(N2H6)(H2PO4)2 (P21/c): calculated and measured properties

### Volume
| source | value | notes |
|---|---|---|
| r2SCAN+rVV10 | 8.24 Å³/atom | calculated |
| lab | 8.64 Å³/atom | diffraction |